Calculations on Ta2TiSiC4 (P3m1, #156) (P3m1 order with 20% unlike pairs) with r²SCAN yield a calculated band gap Eg of 0.00 eV.
Calculations on WMoCo8Al2 (P3m1, #156) with PBEsol+DMFT yield a largest persistent d-electron local moment in the paramagnet of 0.381 μB, a largest instantaneous d-electron local moment of 1.785 μB and a mass enhancement m*/m of 1.488.
With SevenNet-0 (machine-learned potential), we obtain for TiNi4Al5 (P4/mmm, #123) (+1% biaxial strain in the (001) plane) a strain energy per atom of 0.729 meV atom⁻¹ and an average in-plane stress (σxx + σyy)/2 (tensile > 0) of 0.912 GPa.
Calculations on MnPt4Li3 (Pmmm, #47) with HSE yield an E_f of -0.65 eV per atom.
With GGA-PBEsol, we obtain for PbSn5Se6 (C2/m) an E_f of -0.45 eV per atom.
Calculations on NiPd2CuSn4 (C2/m) (+1.2% uniaxial strain along [001]) with r²SCAN yield a calculated band gap Eg of 0.00 eV.
With r²SCAN, we obtain for Ti3PO2 (P-3m1) an a-axis length of 3.169 Å, a length of lattice vector c of 7.920 Å, a mass density of 4.981 g cm⁻³ and an avg. NN distance rNN of 2.211 Å.
Calculations on Cd3Se2Te (P2/m) with r²SCAN yield a density of states within about 0.4 eV of the Fermi energy of 0.227 states/eV per atom.
With HSE, we obtain for Pt4Ni4Ga (I4/mmm, #139) an E_f of -0.43 eV per atom.
With GGA-PBEsol, we obtain for Cu4P6N12O (I-43m, #217) a density of states within about 0.4 eV of the Fermi energy of 0.519 states/eV per atom, a spin polarisation in the vicinity of the Fermi level of -31.82 % and a max. atomic spin moment ms of 0.512 μB.
Calculations on PdAgBr6 (C2/m, #12) with r²SCAN+D3(BJ) yield an average volume per atom of 28.5 Å^3/atom.
Calculations on GaAl2N3 (Imm2, #44) with B3LYP yield a calculated smallest direct gap of 5.110 eV and a median photon energy of the optical transitions of 10.35 eV. Experiment gives GaAl2N3 (alloy, P63mc) a band gap of 4.87 eV (film, optical transmittance and reflectance).
With SevenNet-0 (machine-learned potential), we obtain for Mo2NiPt (Pmm2, #25) (at 4 GPa) an average volume per atom of 14.3 Å^3/atom.
Calculations on Ca2NiPtO6 (P-3m1, #164) with mBEEF yield an electron effective mass of 1.28 m_e.
With DFT-LDA, we obtain for Fe5Ir (P4/mmm, #123) a density of states within about 0.2 eV of the Fermi energy of 1.098 states/eV per atom, a spin polarisation in the vicinity of the Fermi level of 10.03 % and a max. atomic spin moment ms of 2.158 μB.
With r²SCAN, we obtain for TaNb2WC4 (R-3m, #166) (R-3m order with 20% unlike pairs) a calculated band gap Eg of 0.00 eV.
Calculations on Ce2RhGe (P21/m) with MACE-MPA-0 (machine-learned potential) yield a B0 of 69 GPa.
With r²SCAN, we obtain for CeMnNiGe2 (I-4m2) (remark: doubtful) an average volume per atom of 17.7 Å^3/atom.
Calculations on InGaCl6 (C2, #5) with RS-DDH yield a calculated band gap Eg of 6.30 eV.
Calculations on Hf3Ni3Ge2Si (P-62m, #189) with r²SCAN yield a mass density of 10.99 g cm⁻³, an avg. NN distance rNN of 2.520 Å, an a-axis length of 6.393 Å, a length of lattice vector c of 3.777 Å and an average Ni-site bond length (12 nearest neighbors) of 2.741 Å.
Calculations on YSO (C2/m, #12) (Cm order with 54% unlike pairs) with GGA-PBEsol yield a calculated band gap Eg of 2.29 eV.
With DFT-LDA, we obtain for VPt3Se6Te2 (P3m1, #156) (+2% uniaxial strain along [11-20]) (remark: doubtful: the cells may differ in a second way, such as a distortion that only some of them made, so their differences needn't come from the stated change) a density of states within about 0.4 eV of the Fermi energy of 0.467 states/eV per atom.
Calculations on CuZnHgBSe4 (I-4) (-1% uniaxial strain along [100]) with HSE yield a calculated smallest direct gap of 1.328 eV and a mh* (harmonic average over directions) of 0.314 m_e.
Calculations on ZrTeSe (P1, #1) (P1 order with 67% unlike pairs) with BLYP (remark: doubtful: it includes the strain energy of another functional's geometry) yield an energy relative to the Cm ordering of 2.340 meV atom⁻¹.